Simulation summary

- TlCu4S3 [P4/mmm, tetragonal]: r2SCAN V/N 17.5 Å³/atom
- NaMg2TcN4 [Pmn21, orthorhombic]: r2SCAN net magnetization 0.00 μB/atom
- MgHgPb [F-43m, cubic]: r2SCAN, from the optical spectrum free-carrier plasma energy 4.71 eV
- ordered Ba0.5Ca0.5O [P4/mmm, tetragonal]: r2SCAN net magnetization 0.00 μB/atom
- TiNbMo4 [P4/mmm, tetragonal]: phonons alone in r2SCAN, at 300 K electron λ_mfp (300 K, r2SCAN) 13.1 nm
- TlCuZrSe3 [Cmcm, orthorhombic]: r2SCAN ion-clamped dielectric constant 11.95
- CaRuB [P4/nmm]: r2SCAN V/N 21.4 Å³/atom
- praseodymium(III) oxide (Pr2O3) [P-4m2, tetragonal]: r2SCAN V/N 18.4 Å³/atom [experiment: Pr2O3 (P321): volume = 15.40 Å³/atom (diffraction)]
- CuGa2PSe2 [I-4m2, tetragonal]: HSE06 ΔHf -0.59 eV atom⁻¹
- BYF (BaY2F8) [C2/m, monoclinic]: r2SCAN V/N 14.0 Å³/atom
- SrPb3O6 [R3, rhombohedral]: r2SCAN (remark: without LO-TO splitting) highest-frequency Γ mode without LO–TO splitting 598 cm⁻¹
- GaPO4 [C2221]: r2SCAN+D4 V/N 13.4 Å³/atom [experiment: volume = 13.89 Å³/atom (diffraction)]
- Rb6W2MoO12 [Fddd]: r2SCAN (remark: without LO-TO splitting) highest-frequency Γ mode without LO–TO splitting 937 cm⁻¹
- lithium metasilicate (Li2SiO3) [Cmc21, orthorhombic]: r2SCAN, for one domain at 0 K magnitude of d33 along [001] 10.1 pC/N
- NaMgCl3 [R3c, rhombohedral]: r2SCAN+rVV10 ΔHf -2.17 eV atom⁻¹
- LiMgSCl [Pmc21]: HSE06 calculated Eg^dir 4.86 eV
- barium carbonate (BaCO3) [R-3c, rhombohedral]: r2SCAN+rVV10 net magnetization 0.00 μB/atom
- GeWO4 [Pmmn, orthorhombic]: r2SCAN+D4 calculated Eg (freestanding monolayer) 4.05 eV
- BiAlTe [R-3m, rhombohedral]: HSE06+D3 ΔHf -0.20 eV atom⁻¹
- BaSrSnSeS3 [Ama2, orthorhombic]: r2SCAN+rVV10 density 4.16 g/cm^3, atomization energy per atom 4.44 eV atom⁻¹
- Y2MgSe4 [P2/m, monoclinic]: r2SCAN+rVV10 ΔHf -1.94 eV atom⁻¹
- Mn2SbI [R-3m, rhombohedral]: r2SCAN+rVV10 electron effective mass for density of states calculations 0.68 m_0, smallest principal value of the conduction-band effective mass tensor 0.29 m_0, m*e along the heaviest axis 0.34 m_0, energy of the next band above the CBM at the same k-point, relative to the CBM 0.85 eV, valence-band DOS effective mass 1.93 m_0, smallest principal effective mass of holes 0.57 m_0
- LaIr5Pd2Ga9 [I4mm, tetragonal]: r2SCAN V/N 15.7 Å³/atom
- YPdSi3 [I4mm, tetragonal]: anisotropic Eliashberg theory in r2SCAN r2SCAN superconducting critical temperature from the anisotropic Eliashberg equations 7.6 K